Calculated properties

AuK3H4O4 in Imm2
functional: SevenNet-l3i5 (machine-learned potential)
remark: without LO-TO splitting
highest phonon wavenumber at q = 0 (without LO–TO splitting): 3592 cm-1

La2TiNbO7 in Ama2
functional: MACE-MPA-0 (machine-learned potential)
remark: without LO-TO splitting
highest phonon wavenumber at q = 0 (without LO–TO splitting): 657 cm-1

ordered HgSe0.5Te0.5 in P3m1
functional: Stillinger-Weber (force field)
remark: without LO-TO splitting
highest phonon wavenumber at q = 0 (without LO–TO splitting): 206 cm-1

ordered Al0.25Ga0.75As in P-43m, on the lattice of AlIn3As4
functional: GGA-PBEsol
remark: doubtful; without LO-TO splitting
highest phonon wavenumber at q = 0 (without LO–TO splitting): 278 cm-1

CaNi2GaSi in I4mm
functional: PET-OMat-S (machine-learned potential)
remark: without LO-TO splitting
highest phonon wavenumber at q = 0 (without LO–TO splitting): 359 cm-1

wurtzite indium antimonide
functional: r²SCAN
remark: without LO-TO splitting
highest phonon wavenumber at q = 0 (without LO–TO splitting): 176 cm-1
experimental value: InSb (zincblende, F-43m): highest zone-centre phonon = 179.6 cm⁻¹ (300 K, polarized micro-Raman)

tetragonal zinc fluoride, +0.8% uniaxial strain along [100]
functional: GGA-PBEsol
remark: without LO-TO splitting
highest phonon wavenumber at q = 0 (without LO–TO splitting): 505 cm-1
experimental value: unstrained ZnF2 (rutile, P42/mnm): highest zone-centre phonon = 522 cm⁻¹ (single crystal, B2g, Raman)

Ta2ScLaO8 in P2
functional: SevenNet-l3i5 (machine-learned potential)
remark: without LO-TO splitting
highest phonon wavenumber at q = 0 (without LO–TO splitting): 781 cm-1

V4Si3Ge in Pmmm
functional: PET-OMAD-S (machine-learned potential)
remark: without LO-TO splitting
highest phonon wavenumber at q = 0 (without LO–TO splitting): 415 cm-1

tetragonal hafnium oxide, +1% biaxial strain in the (001) plane
functional: CHGNet 0.3.0 (machine-learned potential)
remark: without LO-TO splitting
highest phonon wavenumber at q = 0 (without LO–TO splitting): 611 cm-1
experimental value: unstrained HfO2 (P21/c): highest zone-centre phonon = 773 cm⁻¹ (Raman scattering)

ordered Si0.5Ge0.25Sn0.25 in P-4m2, +2.4% biaxial strain in the (001) plane
functional: GGA-PBE
remark: without LO-TO splitting
highest phonon wavenumber at q = 0 (without LO–TO splitting): 353 cm-1

ordered Hf0.25Zr0.75Se2 in P-3m1, +1.6% biaxial strain in the (0001) plane
functional: PBE+D3(BJ)
remark: without LO-TO splitting
highest phonon wavenumber at q = 0 (without LO–TO splitting): 248 cm-1

cubic NaCs2SbCl6
functional: GGA-PBEsol
remark: without LO-TO splitting
highest phonon wavenumber at q = 0 (without LO–TO splitting): 275 cm-1

RuMoSi in F-43m
functional: MACE-MPA-0 (machine-learned potential)
remark: without LO-TO splitting
highest phonon wavenumber at q = 0 (without LO–TO splitting): 281 cm-1

4H-silver in P63/mmc
functional: SCC-DFTB (tight binding)
remark: without LO-TO splitting
highest phonon wavenumber at q = 0 (without LO–TO splitting): 106 cm-1

In2PAs in P-4m2, +0.75% uniaxial strain along [001]
functional: GGA-PBEsol
remark: without LO-TO splitting
highest phonon wavenumber at q = 0 (without LO–TO splitting): 293 cm-1

Mg4PBr5 in P-62m
functional: GGA-PBE
remark: without LO-TO splitting
highest phonon wavenumber at q = 0 (without LO–TO splitting): 370 cm-1

ordered Hf0.25Zr0.5Ti0.25O2 in C222, +1.6% uniaxial strain along [001], other dimensions held
functional: GGA-PBEsol
remark: without LO-TO splitting
highest phonon wavenumber at q = 0 (without LO–TO splitting): 787 cm-1

SnGeO4 in Cmmm
functional: GGA-PBEsol
remark: without LO-TO splitting
highest phonon wavenumber at q = 0 (without LO–TO splitting): 736 cm-1

Ca2AgIn in Amm2
functional: PET-MAD-S 1.6 (machine-learned potential)
remark: without LO-TO splitting
highest phonon wavenumber at q = 0 (without LO–TO splitting): 185 cm-1

hexagonal boron nitride, +2.25% shear strain between [1-100] and [11-20]
functional: rev-vdW-DF2
remark: without LO-TO splitting
highest phonon wavenumber at q = 0 (without LO–TO splitting): 1360 cm-1
experimental value: unstrained BN (hexagonal, P63/mmc): highest zone-centre phonon = 1370 cm⁻¹ (Lorentz oscillator parameters from literature infrared data)

InBSbAs in R3m
functional: GGA-PBE
remark: without LO-TO splitting
highest phonon wavenumber at q = 0 (without LO–TO splitting): 676 cm-1

AlIn2ScO6 in R3
functional: SevenNet-l3i5 (machine-learned potential)
remark: without LO-TO splitting
highest phonon wavenumber at q = 0 (without LO–TO splitting): 620 cm-1

HfSSe in P3m1, -4.5% uniaxial strain along [0001], other dimensions held
functional: PBE+D3(BJ)
remark: without LO-TO splitting
highest phonon wavenumber at q = 0 (without LO–TO splitting): 308 cm-1

CuBSe2 in P3m1
functional: PET-OMAD-S (machine-learned potential)
remark: without LO-TO splitting
highest phonon wavenumber at q = 0 (without LO–TO splitting): 668 cm-1

Fe3Co2Pd5 in C2/m
functional: SevenNet-l3i5 (machine-learned potential)
remark: without LO-TO splitting
highest phonon wavenumber at q = 0 (without LO–TO splitting): 263 cm-1

PdCoOSe in R3m
functional: CHGNet 0.3.0 (machine-learned potential)
remark: without LO-TO splitting
highest phonon wavenumber at q = 0 (without LO–TO splitting): 441 cm-1

Ga3SbPAs in P3m1
functional: PET-OMAD-S+D3(BJ) (machine-learned potential)
remark: without LO-TO splitting
highest phonon wavenumber at q = 0 (without LO–TO splitting): 359 cm-1

cobalt chloride in P-3m1
functional: rVV10
remark: without LO-TO splitting
highest phonon wavenumber at q = 0 (without LO–TO splitting): 249 cm-1

C15 V2Hf
functional: PET-MAD-S 1.6 (machine-learned potential)
remark: without LO-TO splitting
highest phonon wavenumber at q = 0 (without LO–TO splitting): 140 cm-1

rock-salt zirconium nitride
functional: vdW-DF
remark: without LO-TO splitting
highest phonon wavenumber at q = 0 (without LO–TO splitting): 458 cm-1

ordered MgSn0.5Ge0.5N2 in Pc
functional: GGA-PBEsol
remark: without LO-TO splitting
highest phonon wavenumber at q = 0 (without LO–TO splitting): 715 cm-1